Simulation summary

compound, space group, system, measured, functional, calculated Eg [eV]
Ag2PdO2, Immm, at the r²SCAN equilibrium geometry, -, evGW0, 1.00
Os2Si3, Pbcn, -, "band gap 2.3 eV (direct, approximate)", r²SCAN0, 2.18
LiI, Fm-3m, -, band gap 6.1 eV (NaCl structure), B3LYP, 5.56
zabuyelite (Li2CO3), C2/c, -, "optical gap 7.5 eV (roughly, between 7.1 and 7.6 eV by the onset's assumed shape, at 295 K, by reflection electron energy loss spectroscopy)", HSE06, 7.28